monoclinic Cd1 S3 Te1 Zn3 (Cm, #8) by GGA-PBEsol -> lattice parameter a 6.916 Å, b-axis length 3.994 Å, c 13.35 Å, ρ 4.867 g cm⁻³, mean nearest-neighbour (NN) spacing 2.388 Å, average bond length from Te to its 4 closest atoms 2.566 Å
hexagonal Mn2 Se1 Te1 (P-6m2, #187) by GGA-PBEsol -> lattice parameter a 3.811 Å, c 6.233 Å
trigonal Cd2 S3 Zn1 (P3m1, #156), In-on-Zn substitution (In_Zn) (site 1 of 2), on 1 of 6 sublattice sites by GGA-PBE -> lattice parameter a 4.114 Å, c 20.16 Å, average of the 4 shortest interatomic distances from the doping site 2.677 Å, volume change per atom 2.207 %
hydrophilite (CaCl2), S-on-Cl substitution (S_Cl), 12.5% S-doped by GGA-PBEsol -> lattice parameter a 6.049 Å, b-axis length 6.466 Å, c 4.133 Å, average of the 3 shortest interatomic distances from the doping site 2.783 Å, volume change per atom -1.627 %
monoclinic In1 N6 Sc5 (P2/m, #10) by GGA-PBEsol -> lattice parameter a 5.509 Å, b-axis length 3.187 Å, c 7.780 Å
2H-CuInO2 (P63/mmc), Pb substituting for In, 1 in 8 by GGA-PBE -> lattice parameter a 3.386 Å, c 11.69 Å, average of the 6 shortest interatomic distances from the doping site 2.362 Å, volume change per atom 2.830 %
trigonal Al1 As6 In5 (P3m1, #156) by r²SCAN -> lattice parameter a 4.268 Å, c 20.92 Å
La2Rh2Cd (P4/mbm) by GGA-PBEsol -> lattice parameter a 7.592 Å, c 3.884 Å, ρ 8.842 g cm⁻³, mean nearest-neighbour (NN) spacing 2.881 Å, smallest interatomic separation 2.864 Å
trigonal Al1 B2 P3 (P3m1, #156) by GGA-PBE -> lattice parameter a 3.418 Å, c 8.636 Å
trigonal Mo1 Se4 W1 (P-3m1, #164), P-on-Se substitution (P_Se) (site 2 of 4), on 1 of 24 sublattice sites by PBE+D3(BJ) -> lattice parameter a 3.281 Å, c 25.23 Å, average of the 3 shortest interatomic distances from the doping site 2.425 Å, volume change per atom -1.019 %
orthorhombic Au3 In1 (Pmmn, #59) by GGA-PBE -> lattice parameter a 4.799 Å, b-axis length 6.042 Å, c 5.253 Å, ρ 15.39 g cm⁻³, mean nearest-neighbour (NN) spacing 2.962 Å, smallest interatomic separation 2.958 Å; vs measured: a = 4.746, b = 5.864, c = 5.168 Å (X-ray diffraction, on the paper's own axes)
MgMnO3 (R-3), Ga substituting for Mg, 1 in 8 by GGA-PBEsol -> lattice parameter a 4.931 Å, c 13.64 Å, average of the 6 shortest interatomic distances from the doping site 2.034 Å, volume change per atom -0.098 %
trigonal Mo1 Se1 Te1 (P3m1, #156) by rev-vdW-DF2 -> lattice parameter a 3.418 Å, c 27.07 Å
rocksalt CdO, In-on-Cd substitution (In_Cd), 12.5% In-doped by r²SCAN -> lattice parameter a 4.740 Å, average of the 6 shortest interatomic distances from the doping site 2.264 Å, volume change per atom 0.979 %
rhombohedral As5 B1 Ga4 (R3m, #160) by GGA-PBE (remark: doubtful: the k-mesh, or the interpolation on it, may be too coarse) -> lattice parameter a 4.008 Å, c 47.58 Å
rhombohedral Ag5 I1 O6 (R-3c, #167), Hg-on-Ag substitution (Hg_Ag) (9-fold site), on 1 of 10 sublattice sites by GGA-PBEsol -> lattice parameter a 5.843 Å, c 32.89 Å, average of the 9 shortest interatomic distances from the doping site 2.678 Å, volume change per atom 1.490 %